Simulation summary

terbium nitride in Fm-3m by vdW-DF-cx → bulk modulus B 172 GPa; vs lab value: bulk modulus 176 GPa (high-pressure X-ray powder diffraction to 43 GPa)
chalcopyrite copper gallium sulfide by r2SCAN+rVV10 → length of lattice vector a 5.298 Å, unit-cell edge length c 10.475 Å; vs lab value: a = 5.36, c = 10.49 Å (chalcopyrite, 298 K)
wurtzite aluminum nitride by r²SCAN → average volume per atom 10.4 A^3/atom; vs lab value: volume 10.43 Å³/atom (diffraction)
GdCOB in Cm by B3LYP → shear modulus of a randomly oriented polycrystal 45.8 GPa, orientation-averaged Young's modulus 119 GPa, isotropic transverse contraction ratio 0.302, elastic stiffness coefficient c11 169 GPa, elastic stiffness coefficient c12 62.6 GPa, elastic stiffness coefficient c13 75.2 GPa